Calculated properties

| crystal | space group | case | functional | remark | volume [Å³ per atom] | expt. |
|---|---|---|---|---|---|---|
| Si₈Ge₇C | F4̄3m | - | LDA | - | 19.0 | - |
| PbCaSb₄O₁₂ | P3̄1m | uniaxially strained by +1% along [11̄00] | PET-MAD-S 1.6 (machine-learned potential) | - | 14.2 | - |
| Ge₃SnS₂Te₂ | P4/mmm | at a pressure of 1 GPa | LDA | - | 23.3 | - |
| NbSn3S2Se6 | P3m1 | - | PBE+D3(BJ) | - | 23.7 | - |
| TiAgAl2 | P4/mmm | at 6 GPa | r²SCAN | - | 15.2 | - |
| Hf₃Ti₃AuAl₂ | Amm2 | - | PBEsol | - | 18.4 | - |
| ScAlN₂ | R3̄m | - | PBEsol | - | 9.8 | - |
| AlCl3 | C2/m | +1.2% biaxial strain in the (001) plane | PBE+D3(BJ) | - | 22.9 | unstrained AlCl3 (C2/m): volume = 22.09 Å³/atom (diffraction) |
| cubic CaTiO₃ | Pm3̄m | at a pressure of 1.5 GPa | LAK | - | 11.6 | CaTiO3 (Pnma) at ambient pressure: volume = 11.18 Å³/atom (298 K, diffraction) |
| MgCdZnS₃ | P3m1 | under biaxial strain of +2.4% in the (0001) plane | PBE | - | 23.8 | - |
| CsRb₂Co₂F₉ | P6₃/mmc | - | PBE+U | - | 17.8 | - |
| rhombohedral graphite (C) | R3̄m | - | rev-vdW-DF2 | - | 8.7 | volume = 8.74 Å³/atom (diffraction) |
| KGdCr₂O₆ | P4/mmm | under biaxial strain of -1.5% in the (001) plane | PET-OMat-S (machine-learned potential) | - | 11.2 | - |
| MnFeNi₆ | P4/mmm | under biaxial strain of +1.2% in the (001) plane | PET-OMat-S (machine-learned potential) | - | 11.3 | - |
| Hg | R3̄m | - | PBE | doubtful | 29.5 | Hg (P21/c): volume = 45.13 Å³/atom (diffraction) |
| Co₂NiIn | I4/mmm | under biaxial strain of -1.2% in the (001) plane | rVV10 | - | 13.3 | - |
| NaLaSn₂O₆ | Imm2 | at a pressure of 12 GPa | PBE | - | 12.4 | - |
| CuNiSeTe | R3m | at a pressure of 8 GPa | PBEsol | - | 16.0 | - |
| In₂GaAl₂Sb₅ | R3m | uniaxially strained by +1% along [11̄00] | PBE | - | 32.8 | - |
| Sn₃GeSi₂N₈ | Pm | under biaxial strain of +3% in the (001) plane | PET-OMAD-S+D3(BJ) (machine-learned potential) | - | 13.5 | - |
| BaSrTi₂O₆ | Pm | at a pressure of 2 GPa | rigid-ion Morse (force field) | doubtful | 12.3 | - |
| GeSnO₄ | Cmmm | - | SevenNet-l3i5 (machine-learned potential) | - | 11.2 | - |
| pyrite-type PdSe₂ | - | - | LDA | - | 19.2 | PdSe2 (Pbca): volume = 21.20 Å³/atom (diffraction) |
| ZrTa₃C₄ | C2/m | under biaxial strain of +0.5% in the (001) plane | PBEsol | - | 11.4 | - |